Calculated properties

Compound  Space group  System  lab value  Method  Result
V2MoRu  Fm-3m  -  -  r2SCAN  a 6.046 Å; D_calc 8.985 g/cc; mean distance to the closest neighbouring atom 2.618 Å; shortest Ru nearest-neighbour distance 2.618 Å; d_max from Ru to its first coordination shell 2.618 Å
Al4PAs3  Pmm2  -1.6% biaxial strain in the (001) plane  -  PBEsol  a 3.921 Å; cell parameter along the b axis 7.844 Å; lattice parameter c 5.712 Å; D_calc 3.437 g/cc; mean distance to the closest neighbouring atom 2.406 Å; shortest P nearest-neighbour distance 2.371 Å
ScGaAlN3  Imm2  +1% biaxial strain in the (001) plane  -  PBE  a 3.057 Å; cell parameter along the b axis 4.431 Å; lattice parameter c 9.002 Å; D_calc 5.003 g/cc; mean distance to the closest neighbouring atom 2.094 Å; shortest Ga nearest-neighbour distance 2.078 Å
Sr4Fe4O11  Cmmm  under uniaxial strain of -3% in the [001] direction  Sr4Fe4O11 (Cmmm): a = 7.702, b = 10.974, c = 5.473 Å (diffraction, on the paper's own axes)  r2SCAN  a 7.736 Å; cell parameter along the b axis 11.04 Å; lattice parameter c 5.303 Å; D_calc 5.498 g/cc; mean distance to the closest neighbouring atom 2.036 Å; shortest Sr nearest-neighbour distance 2.532 Å
orthorhombic NiGe  Pnma  -  a = 5.4, b = 3.45, c = 5.85 Å (powder, X-ray diffraction, on the paper's own axes)  PBE  a 5.392 Å; cell parameter along the b axis 3.484 Å; lattice parameter c 5.837 Å; D_calc 7.954 g/cc; mean distance to the closest neighbouring atom 2.353 Å; shortest Ni nearest-neighbour distance 2.353 Å
Ti5Nb2NiSi8  Pm  -1% biaxial strain in the (001) plane  -  PBEsol  a 4.864 Å; cell parameter along the b axis 3.568 Å; lattice parameter c 13.33 Å; D_calc 5.112 g/cc; mean distance to the closest neighbouring atom 2.418 Å; shortest Nb nearest-neighbour distance 2.495 Å
KLaZr2O6  P4/mmm  -  -  PBE  a 4.140 Å; lattice parameter c 8.375 Å; D_calc 5.280 g/cc; mean distance to the closest neighbouring atom 2.239 Å
GeSi4C4Sn  R3m  -  -  rev-vdW-DF2  a 3.092 Å; lattice parameter c 48.62 Å; D_calc 4.354 g/cc; mean distance to the closest neighbouring atom 1.986 Å
MnS  R-3m  (0001) plane strained biaxially by +1.2%  unstrained MnS (Fm-3m): density 4 g/cm³ (green form)  PBEsol  a 3.622 Å; lattice parameter c 8.555 Å; D_calc 4.459 g/cc; mean distance to the closest neighbouring atom 2.531 Å; shortest S nearest-neighbour distance 2.531 Å; d_max from S to its first coordination shell 2.531 Å
Sn4S5Se3  Cm  under uniaxial strain of +1.6% in the [100] direction  -  PBEsol  a 12.97 Å; cell parameter along the b axis 7.516 Å; lattice parameter c 7.379 Å; D_calc 4.909 g/cc; mean distance to the closest neighbouring atom 2.610 Å; shortest Sn nearest-neighbour distance 2.579 Å
FeNiCl4  C2/m  -  -  rev-vdW-DF2  a 11.62 Å; cell parameter along the b axis 3.470 Å; lattice parameter c 6.060 Å; D_calc 3.538 g/cc; mean distance to the closest neighbouring atom 2.407 Å; conventional unit-cell parameter β 100.1 deg
RbLiTa2O6  Fm-3m  at 2.5 GPa  -  PBEsol  a 7.933 Å; D_calc 7.322 g/cc; mean distance to the closest neighbouring atom 2.148 Å